DFT results

| formula | symmetry | case | experimental value | functional | volume [Å³ per atom] |
|---|---|---|---|---|---|
| cubic pyrochlore Ti₂Bi₂O₇ | - | - | - | MACE-MPA-0 (machine-learned potential) | 13 |
| HfNb5 | P2/m | - | - | PBE | 19 |
| Ru₃Mo | Imm2, orthorhombic | under uniaxial strain of -0.75% in the [001] direction | - | PBEsol | 14 |
| Zn₂GeTe₃ | P3m1, trigonal | - | - | rev-vdW-DF2 | 32 |
| Cu3Au-type MnPt₃ | - | - | volume = 14.80 Å³/atom (diffraction) | r2SCAN | 15 |
| Zn₂Hg₂SeSTe₂ | P3m1, trigonal | - | - | Stillinger-Weber (force field) | 27 |
| YCrO3 | R-3c | -1% biaxial strain in the (0001) plane | - | PBE | 11 |
| cubic ZrSrO₃ | - | - | ZrSrO3 (Pnma): volume = 13.79 Å³/atom (diffraction) | LDA | 14 |
| Ta2WS6 | Cm | -2% biaxial strain in the (001) plane | - | PBE+D3(BJ) | 18 |
| BiAuTe₂ | P3m1, trigonal | - | - | rev-vdW-DF2 | 37 |
| B2 AlNi | - | under uniaxial strain of +1% in the [110] direction | unstrained AlNi (Pm-3m): volume = 11.96 Å³/atom (diffraction) | PBE | 12 |
| cubic perovskite ZrMgO₃ | - | - | - | TPSS | 14 |